Computed values

r2SCAN meta-GGA run on K2NaP (space group No. 194) finished: Debye characteristic temperature from elastic data = 280.0 K
HSE06 hybrid DFT run on VBSbO (space group No. 129) finished: highest spin moment of any atom = 2.415 Bohr magnetons
DFT (PBEsol) run on orthorhombic antiperovskite Ca3SiO (space group No. 62), -1.5% [100] uniaxial strain finished: calculated energy gap = 0.0 eV; vs experimental value: unstrained Ca3SiO (Pnma): band gap 0.87 eV (powder, diffuse reflectance)
DFT (PBEsol) run on SrPdNiGa5 (space group No. 44) finished: formation energy from the elements = -0.5 eV per atom
r2SCAN+SOC run on ThPb (space group No. 141) finished: DOS within ~0.2 eV of E_F = 0.886 states/eV per atom, average Fermi velocity = 3.614 10⁵ m/s, relative total energy (P4/mmm phase taken as zero) = 49.46 meV/atom
PET-MAD-S 1.6 (machine-learned potential) run on Be2Zn3SSe4 (space group No. 119) finished: K_0 = 69 GPa
OFR2 run on Hf2TaSi2 (space group No. 127) finished: formation energy from the elements = -0.8 eV per atom
BEEF-vdW run on Ta2RhAuCo2Cd2 (space group P-4m2), +3% biaxial strain in the (110) plane, other dimensions held finished: net magnetic moment μ = 0.1 μ_B/atom
DFT (PBEsol) run on TlInF6 (space group R-3), on the lattice of BiInF6 (remark: doubtful: two programs disagree under PBEsol) finished: Poisson's ratio (Hill) = 0.013, v_L (polycrystal) = 2.616 km s⁻¹
DFT-LDA run on CH3BrClF (space group No. 62) (remark: doubtful: it includes the strain energy of another functional's geometry) finished: formation energy from the elements = -0.5 eV per atom
DFT-LDA run on ordered Sn0.5Ge0.125Si0.375 (space group No. 156) finished: DOS within ~0.2 eV of E_F = 0.260 states/eV per atom
ωB97X run on Rb2CuCrCl6 (space group No. 164), magnetic configuration: parallel finished: highest spin moment of any atom = 2.898 Bohr magnetons
HSE06 hybrid DFT run on Hf2PtNiGe2 (space group No. 160), using the Ti2PtNiGe2 cell parameters finished: calculated energy gap = 1.1 eV
MACE-MPA-0 (machine-learned potential) run on Chevrel-phase NpMo6Se8 (space group R-3), +1.5% biaxial strain in the (0001) plane finished: energy relative to the unstrained structure = 2.964 meV/atom, avg. in-plane stress (+ = tension) = 1.473 GPa
DFT-LDA run on WTi2IrO8 (space group No. 35), +1.5% [001] uniaxial strain finished: calculated energy gap = 0.0 eV
r2SCAN+D3(BJ) run on Nb2SnTe6 (space group No. 12) finished: volume per atom = 27 Å³/atom
r2SCAN+rVV10 run on Fe6NO (space group R-3) (remark: doubtful: it includes the strain energy of another functional's geometry) finished: formation energy from the elements = -0.2 eV per atom
HSE06 hybrid DFT run on Li2PtH6 (space group Fm-3m), -2% uniaxial strain along [110] finished: volume per atom = 8 Å³/atom
vdW-DF-C09 run on Ti2VPtN (space group No. 123), -1.5% (110) biaxial strain finished: calculated energy gap = 0.0 eV
SevenNet-l3i5 (machine-learned potential) run on cerium gallate (CeGaO3) (space group No. 167) finished: min. optical phonon freq. at Γ (imag. as negative) = -41.90 cm^-1
DFT (PBEsol) run on Hf6NO (space group No. 148) finished: formation energy from the elements = -1.2 eV per atom
vdW-DF2 run on In3P2Sb (space group No. 139), 2 GPa finished: volume per atom = 27 Å³/atom
r2SCAN meta-GGA run on RhFeNi2O6 (space group No. 146), ordered R3 structure with 75% unlike-atom pairs finished: volume per atom = 10 Å³/atom
BEEF-vdW run on ZrCrGe (space group No. 139), using the ZrVGe cell parameters finished: net magnetic moment μ = 0.1 μ_B/atom
HSE06 hybrid DFT run on Lu2C (space group No. 166) finished: volume per atom = 21 Å³/atom
mBEEF run on C14H4S12 (space group P21), -1.6% uniaxial strain along [100] finished: calculated minimum vertical band gap = 1.729 eV
PBEsol+DMFT run on lanthanum ferrite (LaFeO3) (space group No. 74), -0.8% (001) biaxial strain finished: maximum PM-phase persistent d-shell moment = 4.631 Bohr magnetons, instantaneous d-shell moment (maximum over sites) = 4.664 Bohr magnetons
r2SCAN meta-GGA run on LaCuSb2O7Cl (space group No. 123), 6 GPa finished: unit-cell edge length a = 3.807 Å, c-axis length = 11.72 Å, crystallographic density D_x = 5.801 g/cm³, mean NN distance = 2.035 Å, minimum distance from La to its nearest neighbors = 2.585 Å, longest La bond length in the first coordination shell = 2.692 Å
HSE06 hybrid DFT run on Au2CuBi (space group P4/mmm) finished: DOS within ~0.2 eV of E_F = 0.276 states/eV per atom, average Fermi velocity = 9.816 10⁵ m/s
GW (G₀W₀@PBEsol) run on magnesium orthotitanate (Mg2TiO4) (space group No. 74), using the Mg2SiO4 cell parameters finished: calculated energy gap = 6.7 eV
HSE06 hybrid DFT run on ordered MgTe0.2Se0.8 (space group No. 71), -1% (100) biaxial strain finished: longest Se bond length in the first coordination shell = 2.796 Å, strain perpendicular to the (100) plane = 0.574 %
HSE06 hybrid DFT run on Sc2MnZrO6 (space group No. 146) finished: highest spin moment of any atom = 4.568 Bohr magnetons